Benchmark for C14H10O10 (P-1)

Volume: calculated: r²SCAN+rVV10 8.7 Å³/atom | experiment: 9.08 Å³/atom (100 K, diffraction)